Compound & Space group & Case & Method & Remark & Magnetization M [Bohr magnetons per atom] & measured \\
\hline
MnFe2CoB2 & Cm & -1.6% (001) biaxial strain & r2SCAN & - & 1.50 & - \\
HfNbVWO8 & Pmmm & - & r2SCAN & - & 0.22 & - \\
CoCu & P-6m2 & +2.25% (10-10) biaxial strain, out-of-plane dimension fixed & PBE & - & 0.83 & - \\
Ca3VS4 & Pm-3m & - & PBEsol & - & 0.00 & - \\
HfVO4 & P2_1 & FM ordering & LDA+U & - & 0.17 & - \\
GdMo2Co10 & Immm & - & PBE+U & - & 0.42 & GdMo2Co10 (alloy, I4/mmm): saturation moment per atom 0.1462 μB (4.2 K, free-powder magnetization extrapolated to zero field) \\
ZrMnNi2 & Pm & keeping the ZrTiNi2 lattice & PBEsol & - & 0.94 & - \\
CaRhO3 & Cmcm & - & LDA & - & 0.12 & - \\
RbMnW2O8 & C2/c & - & PBE+U & - & 0.33 & - \\
6H-perovskite Ba3Ir2NiO9 & - & - & PBE+U & - & 0.00 & - \\
CoPd5I2 & - & 2D form & HSE06 & - & 0.54 & - \\
Fe3TlTe3 & P63/m & +1.6% uniaxial strain along [0001] & LDA & - & 0.87 & - \\
CdFeSeTe & R3m & - & PBE & not the ground state & 0.98 & - \\
MoVS4 & P-6m2 & - & rev-vdW-DF2 & - & 0.11 & - \\
MnBiTe3 & C2/m & +4.5% shear deformation between [001] and [010] & rev-vdW-DF2 & - & 0.00 & - \\
MnRhNiSn & F-43m & - & RPBE & - & 1.12 & MnRhNiSn (L2_1 Heusler, Fm-3m): saturation moment per atom 1.01 μB \\
HfZr2VS8 & Amm2 & - & PBEsol & - & 0.08 & - \\
TiVO4 & Cm & +2.4% (010) biaxial strain, out-of-plane dimension fixed & PBEsol+U & - & 0.17 & - \\
CsCl-type HgMn & Pm-3m & uniaxially strained by +0.5% along [001] & PBEsol & - & 0.00 & - \\
VGe3 & Pm-3n & - & PBE & - & 0.39 & - \\
YRu3SnSi & P-6m2 & - & PBE+SOC & - & 0.07 & - \\
LaFeBi & Pnma & - & PBE & - & 0.66 & - \\
Li2MnGeO5 & P4/nmm & - & r2SCAN & - & 0.00 & - \\
Bi2RuAlO6 & Pmm2 & on the lattice of Bi2RuFeO6 & r2SCAN & - & 0.04 & - \\